First-principles data

crystal	space group	system	method	remark	result	experimental value
MnCd₃SeTe₃	Amm2, No. 38	at 4 GPa	DFT-PBE	-	largest spin moment on one atom 4.086 μB	-
Mg3Mn2O7	Cmc21	-	PBE+U	-	largest spin moment on one atom 3.140 μB	-
Ca₂InMnO₅	Ima2, No. 46	-	PBE+U	-	largest spin moment on one atom 3.900 μB	-
MgMn7Cr4O16	C2	-	PBE+U	-	largest spin moment on one atom 4.580 μB	-
CoCl₂	-	ultrathin sheet, -1.5% uniaxial strain along a shortest lattice vector	PW91	-	largest spin moment on one atom 2.510 μB; energy relative to the unstrained cell 0.789 meV/atom; uniaxial stress, positive in tension -0.467 N/m	-
VBr₂	P3̄m1, No. 164	-	rSCAN	not the ground state	largest spin moment on one atom 2.574 μB	-
NaMn₂InTe₄	I4̄2m, No. 121	-	PBE+U	-	largest spin moment on one atom 4.547 μB	-
Li₃CrFe₄O₈	C2/m, No. 12	-	DFT-r2SCAN	-	largest spin moment on one atom 3.980 μB	-
Hf₃Ti₂Ga₃	P6₃/mcm, No. 193	+1.6% biaxial strain in the (0001) plane	DFT-PBE	-	largest spin moment on one atom 0.000 μB	-
Mn₂Ni₂Au₂Ge₇	C2/m, No. 12	-	DFT-PBE	-	largest spin moment on one atom 2.460 μB	-
Cu₃Co₃WO₈	R3̄m, No. 166	-	DFT-r2SCAN	-	largest spin moment on one atom 2.620 μB	-
Cd₂MnZnTe₄	Cm, No. 8	-	PBEsol+U	-	largest spin moment on one atom 4.472 μB	-
Ca₃RhCrO₆	R3̄c, No. 167	-	DFT-r2SCAN	-	largest spin moment on one atom 2.870 μB	-
L21 Ni₂MnSb	-	-	DFT-PBE	-	largest spin moment on one atom 3.564 μB	-
wolframite-type NiWO₄	-	spins alternating (100) planes	DFT-PBE	-	largest spin moment on one atom 1.495 μB; energy relative to the ferromagnetic start -31.03 meV per Ni atom	NiWO4 (P2/c): ordered moment = 2.25 μB (single crystal, for Ni, single-crystal neutron diffraction)
PbBiFeTiO₆	Imm2, No. 44	-0.5% biaxial strain in the (100) plane	LAK	-	largest spin moment on one atom 4.059 μB	-
VTaO₄	R3̄m, No. 166	-	DFT-PBE	-	largest spin moment on one atom 1.902 μB	-
NiBr₂	R3̄m, No. 166	-	DFT-HSE06	-	largest spin moment on one atom 1.588 μB	ordered moment = 2 μB (CdCl2 type, for Ni)
rutile VO₂	-	-	DFT-r2SCAN	doubtful	largest spin moment on one atom 0.888 μB	-
layered Li2MnO3	C2/m	-	LDA+U	-	largest spin moment on one atom 2.888 μB	ordered moment = 2.345 μB (for Mn, 6 K, neutron powder diffraction)
ScBi₂FeO₆	R3, No. 146	-	DFT-r2SCAN	-	largest spin moment on one atom 4.090 μB	-
Li₂NiSiO₄	Fmm2, No. 42	-	DFT-PBEsol	-	largest spin moment on one atom 1.523 μB; density of states within about 0.4 eV of the Fermi level 0.326 states/eV per atom	-
Mn₃Sn	P6₃/mmc, No. 194	+1.6% biaxial strain in the (0001) plane	DFT-r2SCAN	-	largest spin moment on one atom 2.764 μB	unstrained Mn3Sn (P63/mmc): ordered moment = 3 μB (for Mn, by neutron diffraction)
CaFe2O4-type NaCr₂O₄	-	-	PBE+U	-	largest spin moment on one atom 2.880 μB	-
Mn2O3	Ia-3	+1.5% uniaxial strain along [001]	DFT-PBEsol	-	largest spin moment on one atom 3.284 μB; energy relative to the unstrained cell 1.351 meV/atom; uniaxial stress, positive in tension 2.801 GPa	unstrained Mn2O3 (Pbca): ordered moment = 4.2 μB (for Mn, 2 K, neutron powder diffraction)
NiCrO4	Pnma	-	DFT-r2SCAN	-	largest spin moment on one atom 1.580 μB	-
MoOS	F4̄3m, No. 216	-	SCAN	-	largest spin moment on one atom 1.777 μB	-
Y₂Fe₁₅Al₂	R3̄m, No. 166	-	DFT-PBE	-	largest spin moment on one atom 2.180 μB	-
VCuCl₂F	C2/m, No. 12	at 4.5 GPa	revTPSS	-	largest spin moment on one atom 2.456 μB	-
Co2Ta2VO8	C2/c	-	DFT-r2SCAN	-	largest spin moment on one atom 2.650 μB	-
Ca₄Mn₃O₁₀	I4/mmm, No. 139	-	DFT-r2SCAN	-	largest spin moment on one atom 2.730 μB	-
Ba3ScCoO6	R-3c	-	DFT-r2SCAN	-	largest spin moment on one atom 0.000 μB	-